Simulation summary

InY2AlN4 (I-4, tetragonal)
functional: WC
mean atomic volume: 15.3 Å³ per atom

CuGa2AsS2 (I-4m2)
functional: HISS
mean atomic volume: 19.9 Å³ per atom

MgZn4SSe4 (I-4m2, tetragonal)
functional: r²SCAN
mean atomic volume: 22.7 Å³ per atom

MgZn3Te4 (Amm2, orthorhombic)
functional: PBEsol
mean atomic volume: 30.8 Å³ per atom

GeBi2Se4 (R-3m), at 1.5 GPa
functional: LDA
mean atomic volume: 24.8 Å³ per atom

Ni2SnSb (P-6m2), +1.2% biaxial strain in the (0001) plane
functional: MACE-MPA-0 (machine-learned potential)
mean atomic volume: 17.9 Å³ per atom

Ir3CuAl4 (P4/mmm, tetragonal)
functional: HSE06
mean atomic volume: 13.3 Å³ per atom

Hg5S2Se3 (R3m, rhombohedral)
functional: rev-vdW-DF2
mean atomic volume: 29.1 Å³ per atom

TiTeH2 (Cm, monoclinic)
functional: PET-MAD-S 1.6 (machine-learned potential)
mean atomic volume: 12.3 Å³ per atom

TiTaCu (P4/nmm, tetragonal)
functional: GAM
mean atomic volume: 16.1 Å³ per atom

MnCd3Se4 (P-42m, tetragonal)
functional: PBEsol
mean atomic volume: 27.0 Å³ per atom

Nb3Ge5As (C2, monoclinic)
functional: PET-OMat-S (machine-learned potential)
mean atomic volume: 16.6 Å³ per atom

Hf3TiC4 (Pmmm)
functional: PBEsol
mean atomic volume: 11.7 Å³ per atom

Mg3Ir2ZnSi2 (P3m1, trigonal)
functional: HISS+SOC
mean atomic volume: 15.8 Å³ per atom

BaRh2P2 (I4/mmm, tetragonal)
functional: r²SCAN
mean atomic volume: 19.8 Å³ per atom

LaFBr2 (P6_3/mmc, hexagonal), +0.75% uniaxial strain along [11-20]
functional: rVV10
mean atomic volume: 27.0 Å³ per atom

PNO (Cc, monoclinic)
functional: r²SCAN
mean atomic volume: 12.5 Å³ per atom

CoPdSn2 (P-3m1, trigonal)
functional: HSE06
mean atomic volume: 18.1 Å³ per atom

NaRbTeSe (P3m1, trigonal)
functional: WC
mean atomic volume: 36.7 Å³ per atom

NbS (P-6m2), +2% biaxial strain in the (10-10) plane
functional: LDA
mean atomic volume: 15.3 Å³ per atom
expt.: unstrained NbS (P-6m2): volume = 15.55 Å³/atom (diffraction)

BaRh2Sn (R-3m), -1.5% uniaxial strain along [0001]
functional: r²SCAN+SOC
mean atomic volume: 25.0 Å³ per atom

GaAlSb2 (R3m, rhombohedral)
functional: r²SCAN
mean atomic volume: 29.2 Å³ per atom

Ag2Cu3 (C2/m, monoclinic)
functional: r²SCAN
mean atomic volume: 13.9 Å³ per atom

V2Al (I4/mmm, tetragonal)
functional: AM05
mean atomic volume: 13.8 Å³ per atom